DFT (PBEsol) gives Co₂MgO₃ (P3m1) a volume of 11 Å3/atom.
PET-OMat-S (machine-learned potential) predicts that Mo₅TaN₆ (P-6m2) has a bulk modulus of 348 GPa.
rVV10 predicts that ordered PbS₀.₅Se₀.₅ (P4/nmm) has a volume of 29 Å3/atom.
DFT (PBEsol) predicts that Co₅Fe (P2/m) (+1.2% shear strain between [010] and [001]) has an average DOS within approximately ±0.2 eV of the Fermi level of 1.041 states/eV per atom, a spin polarisation in the vicinity of the Fermi level of -65.13 %, a largest single-site spin moment (m_max) of 2.436 Bohr magnetons, a strain-induced change in total energy of 0.427 meV atom⁻¹ and a stress in shear of 1.086 GPa.
DFT (PBEsol) gives ordered Cd₀.₅Zn₀.₅Te (R3m) a speed of sound (shear waves, polycrystal) of 1.770 km s⁻¹ and a θD^el of 188.5 K.
DFT (PBE) gives sinoite (disilicon dinitride oxide) (+1% uniaxial strain along [010]) a cell length a of 8.942 angstrom, a b lattice parameter of 5.603 angstrom, a length of lattice vector c of 4.892 angstrom, a density ρ of 2.715 g/cm3, a mean nearest-neighbour (NN) spacing of 1.677 angstrom and a shortest Si–X distance (X in the first shell) of 1.639 angstrom. As measured, Si2N2O (Cmc21) has a = 8.871, b = 5.491, c = 4.85 Å (diffraction, on the paper's own axes). As measured, unstrained Si2N2O (orthorhombic, Cmc21) has a density of 2.81 g/cm³ (theoretical density).
DFT (PBE) predicts that zincblende gallium(III) phosphide (F-43m) (-3% biaxial strain in the (001) plane) has a strain-induced change in total energy of 17.18 meV atom⁻¹ and a mean biaxial stress (tension positive) of -4.460 GPa.
GFN1-xTB (tight binding) predicts that SnSi3C4 (P-43m) (-0.5% biaxial strain in the (111) plane) (remark: doubtful) has a hole effective mass (harmonic mean over directions) of 1.059 m_0.
PBEsol+SOC predicts that a nanosheet of Bi₂PbTe₄ has an ionization energy of 5.3 eV.
DFT-LDA gives ordered Zr₀.₁₂₅Ti₀.₈₇₅Si (Pmmm) (remark: doubtful: it includes the strain energy of another functional's geometry) a ΔEf of -0.6 eV per atom.
WC gives YNi2Ge2 (I4/mmm) an average DOS within approximately ±0.2 eV of the Fermi level of 0.651 states/eV per atom.
r2SCAN meta-GGA predicts that Zn2As2O7 (C2/m) (+2% uniaxial strain along [010]) has a volume of 12 Å3/atom. When unstrained Zn2As2O7 (C2/c) is measured, the volume is 12.13 Å³/atom (240 K, diffraction).
DFT (PBEsol) predicts that Pb₃C₅ (P3m1) has a density ρ of 9.493 g/cm3, a mean nearest-neighbour (NN) spacing of 1.964 angstrom, a cell length a of 2.865 angstrom, a length of lattice vector c of 16.78 angstrom and a d_avg (C site to first-shell neighbours) of 1.804 angstrom.
DFT (PBEsol) gives WC-type tantalum monocarbide a volume of 11 Å3/atom. As measured, TaC (Fm-3m) has a volume of 11.04 Å³/atom (diffraction).
SevenNet-l3i5 (machine-learned potential) gives ordered Mg₀.₂Zn₀.₈S (R3m) (remark: without LO-TO splitting) a top zone-centre optical mode of 383 cm^-1.
PET-MAD-S 1.6 (machine-learned potential) gives Ru₂Mo₂CP₃ (P3m1) (remark: without LO-TO splitting) a top zone-centre optical mode of 446 cm^-1.
revTPSS predicts that InAlO₃ (R3c) has a conduction-band effective mass of 0.28 m_0.
DFT (PBE) predicts that In₂NAs (P3m1) (-1% biaxial strain in the (0001) plane) has a volume of 22 Å3/atom.
r2SCAN meta-GGA gives TiGeSi₂O₈ (Immm) (-1% biaxial strain in the (100) plane) a maximum first-shell O–neighbour separation r_max of 1.935 angstrom and a strain along the (100) plane normal of 0.648 %.
HSE06@PBE gives 8H-ZnS (P63mc) a calculated band gap of 3.3 eV. Experimentally, ZnS (P63mc) has a band gap of 3.83 eV (8H).
DFT-LDA gives BC8 silicon a volume of 18 Å3/atom. As measured, it has a volume of 18.26 Å³/atom (diffraction).
DFT (PBE) predicts that InB₂AlP₄ (Amm2) (+2% uniaxial strain along [001]) has a calculated band gap of 0.4 eV.
PET-OMat-S (machine-learned potential) gives Ni₃SeO₆ (R3) a lowest Γ-point phonon frequency excluding acoustic modes (imaginary reported as negative) of 161.9 cm^-1.
DFT (PBEsol) predicts that PtPd₂Fe (Pmmm) (+0.8% uniaxial strain along [010]) has a cell length a of 2.696 angstrom, a b lattice parameter of 3.857 angstrom, a length of lattice vector c of 5.428 angstrom, a density ρ of 13.64 g/cm3, a mean nearest-neighbour (NN) spacing of 2.663 angstrom and a shortest Pt–X distance (X in the first shell) of 2.696 angstrom.